First-principles data

Crystal & Space group & System & Functional & V/N [Å³ per atom] & measured \\
\hline
B1 PbTe & - & +0.75% equibiaxial strain in (001) & GFN1-xTB (tight binding) & 30.7 & unstrained PbTe (Fm-3m): volume 33.61 Å³/atom (298 K, diffraction) \\
rock-salt SrSe & - & - & PET-OMAD-S (machine-learned potential) & 29.7 & volume 30.23 Å³/atom (diffraction) \\
WMoGe4 & P4/mmm & - & r²SCAN & 15.0 & - \\
rhombohedral Al4C3 & - & uniaxial [0001] strain of +2.4% & DFT-LDA & 11.5 & unstrained Al4C3 (R-3m): volume 11.42 Å³/atom (diffraction) \\
CsCl-type YCu & - & - & AM05 & 19.6 & - \\
beta-NaN3 & - & - & r²SCAN & 14.2 & - \\
Li2Zn2AsP & P-4m2 & 1:1 superlattice & r²SCAN & 16.3 & - \\
Ge & - & at 4.5 GPa & PET-OMAD-S (machine-learned potential) & 21.5 & Ge (Fd-3m) at ambient pressure: volume 22.63 Å³/atom (298 K, diffraction) \\
TiW2N3 & P-6m2 & - & r²SCAN & 10.0 & - \\
Al & Fm-3m & at 9 GPa & EAM (force field) & 15.1 & Al (Fm-3m) at ambient pressure: volume 16.60 Å³/atom (diffraction) \\
zinc-blende GaAs & F-43m & at 2 GPa & GGA-PBE & 23.2 & GaAs (F-43m) at ambient pressure: volume 22.59 Å³/atom (diffraction) \\
Hf2CN & P4/mmm & - & PET-OMat-S (machine-learned potential) & 12.1 & - \\